Simulation summary

Crystal, Symmetry, Case, Theory, Remark, Result, observed
orthorhombic RuTi₂, No. 63, "(110) slab, 8.9 Å thick film", r2SCAN+SOC, -, N(E) within ~0.2 eV of E_F 0.916 states/eV per atom, -
hexagonal HfMo₂N₃, No. 182, "(101̄0) slab, 8.7 Å thick film", HSE06, doubtful: it includes the strain energy of another functional's geometry, γ_surf 2.48 J/m², -
monoclinic Cs₂Ga₂OP₂, No. 12, -, SevenNet-l3i5 (machine-learned potential), -, incompressibility 19 GPa, -
monoclinic Nb₅Te, No. 12, -, r2SCAN+D3(BJ), -, N(E) within ~0.4 eV of E_F 0.700 states/eV per atom, -
ZnIn2SnAs4, I-42m, "P substituting for As, 1 in 16", LDA, -, calculated energy gap between occupied and unoccupied states 0.000 eV, -
cubic InRhZnZr, No. 216, "(110) slab, 6.9 Å thick film", r2SCAN, -, average nearest-neighbor distance 2.685 Å; slab thickness between the outermost nuclei 5.362 Å; minimum interatomic distance 2.593 Å, -
orthorhombic MnNi₃Se₂Te₂, No. 35, -, MACE-MPA-0 (machine-learned potential), -, formation energy -0.26 eV atom⁻¹, -
orthorhombic NaPd₃Si₂, No. 44, -, MS-PBEl, -, N(E) within ~0.4 eV of E_F 0.244 states/eV per atom, -
tetragonal Nb₂Si₂Ta, No. 127, -, r2SCAN, -, Debye temperature from elastic constants 491.6 K, -
monoclinic AlCoCu, No. 11, "neutral missing cobalt atom (v_{Co}), 24-atom supercell, referenced to the pure elements", r2SCAN, -, ΔE_f 1.16 eV, -
CrIr3, Pm-3m, "(111) surface, 8.7 Å film", r2SCAN, doubtful, vacuum work function 5.16 eV, -
TlSe-type InKS₂, -, -, HSE06, -, volume per atom 26.1 A^3/atom, InKS2 (C2/c): volume = 27.91 Å³/atom (diffraction)
monoclinic Sc₆Si₇W, No. 5, dopant pair: middle, SevenNet-l3i5 (machine-learned potential), -, defect–defect interaction energy (negative if attractive) -0.152 eV, -
tetragonal Al₂LaSc, No. 123, -, PET-OMat-S (machine-learned potential), -, incompressibility 61 GPa, -
monoclinic AsIn₆P₅, No. 5, "(100) slab, 12.5 Å thick film", SevenNet-l3i5 (machine-learned potential), -, γ_surf 0.58 J/m², -
orthorhombic AuCu₄Sn₃, No. 25, "neutral tin-on-gold antisite (Sn_{Au}), 32-atom supercell, referenced to the pure elements", GAM, doubtful: it includes the strain energy of another functional's geometry, ΔE_f -0.48 eV, -
ordered Zr₀.₅Ti₀.₅Pd, -, "slab cut parallel to the (110) plane, thickness: approx. 13 Å, indexing: ordered cell, substitution: Pt for outermost Pd", HSE06, -, vacuum work function 3.88 eV, -
UO2F2, R-3m, "sheet, 2 layers", HSE06+D3(BJ), -, electron affinity (EA) 5.26 eV, -
cubic Te, No. 221, "(111) slab, 10.9 Å thick film", HSE06, doubtful: the gap is so narrow that the bands may be crossed or inverted, calculated minimum direct energy gap 0.814 eV, bulk Te (P3121): band gap = 0.33 eV (0 K)
cubic ordered Sn₀.₀₆₂₅Ge₀.₀₆₂₅Si₀.₈₇₅, No. 216, "neutral tin-on-silicon antisite (Sn_{Si}) (next to 3 Si and 1 Sn), supercell of 32 atoms", HSE06, -, calculated largest spacing between adjacent energy levels near the Fermi level 0.505 eV; calculated energy gap between occupied and unoccupied states 0.505 eV, -
CrRuIrGa, F-43m, "(110) surface, 10.5 Å film", r2SCAN, not the ground state; doubtful, γ_surf 2.44 J/m², -
GaIr₂Ta, -, "slab cut parallel to the (100) plane, t_film ≈ 8 Å, surface ∥ parent {110}_tet, In replacing the outermost Ga", LDA, doubtful, N(E) within ~0.2 eV of E_F 0.622 states/eV per atom, -
orthorhombic La₇Sr, No. 71, "(010) slab, 11.4 Å thick film", vdW-DF2, -, N(E) within ~0.2 eV of E_F 1.546 states/eV per atom, -
tetragonal Mg₂N₂Zn, No. 139, "(110) slab, 6.6 Å thick film", r2SCAN, -, ionization potential 4.52 eV, -